With MACE-MPA-0 (machine-learned potential), we obtain for cubic TiW2 in Fd-3m, #227 an atomic volume of 17.5 Å3/atom.

Calculations on tetragonal AsCo4Ni4P3 in I4mm, #107 with r2SCAN yield an atomic volume of 11.3 Å3/atom.

Calculations on orthorhombic Al2Ga2N3P in Cmm2, #35 with PBEsol yield an atomic volume of 13.0 Å3/atom.

With PBEsol, we obtain for hexagonal CoTi3 in P63/mmc, #194 an atomic volume of 14.5 Å3/atom.

With LDA, we obtain for tetragonal AsGeTe2Zr2 in P-4m2, #115 an atomic volume of 21.0 Å3/atom.

In experiments on ZnTe (F-43m), the volume is 28.08 Å³/atom (diffraction). With TM, we obtain for B1 zinc telluride an atomic volume of 22.6 Å3/atom.

With LDA, we obtain for rhombohedral HfS2 (hafnium disulfide) in R-3m, #166 (at 0.5 GPa) an atomic volume of 21.1 Å3/atom.

With PET-OMat-S (machine-learned potential), we obtain for tetragonal Hf2N4TiZr in P4mm, #99 an atomic volume of 11.4 Å3/atom.

With HSE06, we obtain for CsLiSeO4 in F-43m an atomic volume of 19.5 Å3/atom.

With WC, we obtain for monoclinic F6HfMg in C2/m, #12 an atomic volume of 15.8 Å3/atom.

Calculations on hexagonal Mg5Sr in P6/mmm, #191 with rev-vdW-DF2 yield an atomic volume of 28.3 Å3/atom.

With HSEsol+SOC, we obtain for trigonal Cr2MoN4V in P3m1, #156 (ε_biax = +1.6% in the (0001) plane) an atomic volume of 8.5 Å3/atom.

Calculations on orthorhombic CCl2F2 (dichlorodifluoromethane) in Fdd2, #43 with rVV10 yield an atomic volume of 18.9 Å3/atom.

Calculations on Cs2K2OBr2 in I4/mmm with vdW-DF-C09 yield an atomic volume of 32.9 Å3/atom.

With HISS, we obtain for orthorhombic Co2GdIrPt2 in Imma, #74 (remark: doubtful) an atomic volume of 17.2 Å3/atom.

Calculations on Sn2Bi2STe4 in R3m with r2SCAN+rVV10 yield an atomic volume of 32.4 Å3/atom.